First-principles data

Y4Fe3CoB4 [P-4m2, #115] by r2SCAN (remark: the magnetic order is undecided) → largest local moment 1.79 μ_B, magnetisation μ0M 0.27 T, unsigned degree of spin polarisation at EF 31 %, E(lowest non-FM order) − E(FM) 1 meV per magnetic atom
FeCoAg2 [I4/mmm, #139] by r2SCAN (remark: the magnetic order is undecided) → largest local moment 3.24 μ_B, magnetisation μ0M 1.00 T, unsigned degree of spin polarisation at EF 41 %
NbCrPt5 [P4/nmm] by r2SCAN → largest local moment 3.34 μ_B, magnetisation μ0M 0.00 T, unsigned degree of spin polarisation at EF 0.00 %, E(lowest non-FM order) − E(FM) -254 meV per magnetic atom
CrRuAl3 [Pm-3m] by r2SCAN → largest local moment 2.99 μ_B, magnetisation μ0M 0.51 T, unsigned degree of spin polarisation at EF 15 %, E(lowest non-FM order) − E(FM) 91 meV per magnetic atom
RuV2O6 [P21] by r2SCAN+U → largest local moment 0.83 μ_B, magnetisation μ0M 0.00 T
Cr3O5 [C2/c, #15] by r2SCANh → largest local moment 2.25 μ_B, magnetisation μ0M 0.00 T, E(lowest non-FM order) − E(FM) -2 meV per magnetic atom
Ta2MoO6 [P-31m] by r2SCAN+U → largest local moment 1.86 μ_B, magnetisation μ0M 0.00 T, E(lowest non-FM order) − E(FM) -33 meV per magnetic atom
FeVO4 [I41md] by r2SCAN+U → largest local moment 3.93 μ_B, magnetisation μ0M 0.00 T, E(lowest non-FM order) − E(FM) -71 meV per magnetic atom; vs experimental value: FeVO4 (P-1): ordered moment = 4.51 μB (for Fe, the largest of three sites, along the ellipse's major axis, at 2 K, by neutron diffraction)
Be4MnO5 [R3m, #160] by r2SCAN+U → largest local moment 3.58 μ_B, magnetisation μ0M 0.00 T, E(lowest non-FM order) − E(FM) -555 meV per magnetic atom
Li4AgO3 [Pmmm, #47] by HSE06 → largest local moment 0.47 μ_B, magnetisation μ0M 0.00 T, E(lowest non-FM order) − E(FM) -2 meV per magnetic atom
SmGdCrNiSi4 [Pmmn] by r2SCAN (remark: 4f moments left out) → largest local moment 7.08 μ_B, E(lowest non-FM order) − E(FM) -136 meV per magnetic atom
AgNiPS4 [Pnma] by r2SCAN+rVV10 → largest local moment 1.40 μ_B, magnetisation μ0M 0.00 T, E(lowest non-FM order) − E(FM) -14 meV per magnetic atom
Al2RuO5 [C2/c, #15] by r2SCAN → largest local moment 0.87 μ_B, magnetisation μ0M 0.00 T, unsigned degree of spin polarisation at EF 0.00 %
CuTi2MoO6 [P2_1/c, #14] by r2SCAN+U (remark: the magnetic order is undecided) → largest local moment 1.26 μ_B, magnetisation μ0M 0.00 T, unsigned degree of spin polarisation at EF 0.00 %, E(lowest non-FM order) − E(FM) -3 meV per magnetic atom
Cr3ZnB [Cmcm, #63] by r2SCAN → largest local moment 2.77 μ_B, magnetisation μ0M 0.00 T, unsigned degree of spin polarisation at EF 0.00 %
BiNiO2F [Cc, #9] by r2SCAN+rVV10 → largest local moment 1.60 μ_B, magnetisation μ0M 0.00 T, E(lowest non-FM order) − E(FM) -99 meV per magnetic atom